{"compound": "Li2BaCd2Ge2", "space_group": "R-3m", "method": "HSE06", "calculated energy gap [eV]": 0.00}
{"compound": "YMgAu2", "space_group": "Fm-3m", "method": "PBE", "calculated energy gap [eV]": 0.00}
{"compound": "K3BaSbTe", "space_group": "P-6m2", "method": "HSE06", "calculated energy gap [eV]": 1.54}
{"compound": "LiCa2AgAs2", "space_group": "Pmc21", "method": "HSE06", "calculated energy gap [eV]": 0.98}
{"compound": "sulvanite-type Cu3TaSe4", "space_group": "P-43m", "method": "r2SCAN", "calculated energy gap [eV]": 1.78, "measured": "band gap = 2.36 eV (powder, optical measurement)"}
{"compound": "K2HfP2", "space_group": "Ibam", "method": "DD-r²SCANH with spin-orbit coupling", "calculated energy gap [eV]": 2.07}
{"compound": "PrZr3F15", "space_group": "R3m", "method": "r2SCAN", "remark": "4f levels left out", "calculated energy gap [eV]": 6.74}
{"compound": "Pb3TiO6", "space_group": "R3", "method": "HSE06", "calculated energy gap [eV]": 2.82}